compound & space group & functional & remark & result & observed \\
\hline
kagome-staircase Mn$_3$V$_2$O$_8$ & - & r²SCAN+U & - & calculated least direct gap 2.06 eV & - \\
Ga1 Mg1 N1 O1 & Pca2$_1$ & HSE06 & - & calculated least direct gap 3.44 eV; density 4.39 g/cm³; energy above competing phases 121 meV/atom & - \\
F1 Nb2 O6 Sb1 & Imma & HSE06 & - & calculated least direct gap 3.36 eV & - \\
ScAlO3 & P63cm & HSE06 & - & calculated least direct gap 6.34 eV; density 3.90 g/cm³; energy above competing phases 15 meV/atom & ScAlO3 (perovskite, Pnma): density = 4.28 g/cm³ \\
Mg1 N2 Ti1 & R$\bar{3}$m & r²SCAN+rVV10 & - & calculated least direct gap 1.73 eV & - \\
O4 Sn1 V1 & Cmmm & HSE06 & - & calculated least direct gap 2.90 eV; density 5.98 g/cm³; energy above competing phases 34 meV/atom & - \\
pyrite-type MgTe$_2$ & Pa$\bar{3}$ & r²SCAN0 & - & calculated least direct gap 2.77 eV; calculated band gap with spin-orbit coupling 2.66 eV; density 5.29 g/cm³; energy above competing phases -26 meV/atom & - \\
Ba2 Ca1 O6 Te1 & Fm$\bar{3}$m & r²SCANh & - & calculated least direct gap 5.22 eV; calculated band gap with spin-orbit coupling 5.22 eV; density 6.06 g/cm³; energy above competing phases -95 meV/atom & density = 6.04 g/cm³ (perovskite-type, X-ray density) \\
Al1 Bi3 S6 & P2$_1$/m & HSE06 & - & calculated least direct gap 1.95 eV & - \\
CaTa2N4 & Cmcm & r²SCAN & - & calculated least direct gap 1.10 eV & - \\
Al5 Sb3 Te3 & Pmm2 & HSE06 & - & calculated least direct gap 1.57 eV & - \\
Ag4 O3 & I4$_1$/amd & HSE06 & - & calculated least direct gap 1.34 eV; density 7.00 g/cm³; energy above competing phases 107 meV/atom & - \\
beta-Lu$_2$Si$_2$O$_7$ & - & HSE06 & - & calculated least direct gap 6.51 eV; density 6.20 g/cm³; energy above competing phases -19 meV/atom & optical gap = 7.15 eV (10 K, exciton peak in synchrotron VUV luminescence excitation), density = 6.23 g/cm³ (thortveitite type, monoclinic) \\
Ge1 Hg2 P4 Si1 & I$\bar{4}$ & r²SCANh & - & calculated least direct gap 1.52 eV; calculated band gap with spin-orbit coupling 1.51 eV; density 6.01 g/cm³; energy above competing phases 1 meV/atom & - \\
Cs1 F6 Ga3 O6 Se2 & P6$_3$mc & r²SCAN+rVV10 & - & calculated least direct gap 5.88 eV & - \\
wurtzite AlN & P63mc & HSE06 & - & calculated least direct gap 5.62 eV & band gap = 6.2 eV (wurtzite, 300 K, direct) \\
CuCd2BSe4 & I-4 & HSE06 & - & calculated least direct gap 1.58 eV; calculated band gap with spin-orbit coupling 1.48 eV; density 5.71 g/cm³; energy above competing phases 38 meV/atom & - \\
As2 Cu1 Ga3 Te2 & P$\bar{4}$m2 & HSE06 & - & calculated least direct gap 0.93 eV & - \\
Ho2 Mg1 O6 Ti1 & P2$_1$/c & HSE06 & 4f levels left out & calculated least direct gap 5.14 eV; calculated band gap with spin-orbit coupling 4.97 eV & - \\
Ca1 Mn1 Na1 O4 & Cmcm & r²SCAN+U & - & calculated least direct gap 2.33 eV & - \\
Mg2HgSe3 & Cc & r²SCANh & - & calculated least direct gap 2.27 eV; calculated band gap with spin-orbit coupling 2.17 eV; density 4.96 g/cm³; energy above competing phases 11 meV/atom & - \\
urea (CH4ON2) & P-421m & r²SCAN & - & calculated least direct gap 5.58 eV & optical gap = 6.18 eV (optical data) \\
H-NdBO$_3$ & - & HSE06 & 4f levels left out & calculated least direct gap 6.97 eV; calculated band gap with spin-orbit coupling 6.78 eV & - \\
wurtzite-stannite Cu$_2$CdGeS$_4$ & - & HSE06 & - & calculated least direct gap 1.72 eV; calculated band gap with spin-orbit coupling 1.71 eV; density 4.54 g/cm³; energy above competing phases -19 meV/atom & band gap = 2.05 eV (orthorhombic wurtzite-like, quoted from earlier experiment), band gap = 2.05 eV (orthorhombic), density = 4.595 g/cm³ (wurtz-stannite, 300 K, X-ray) \\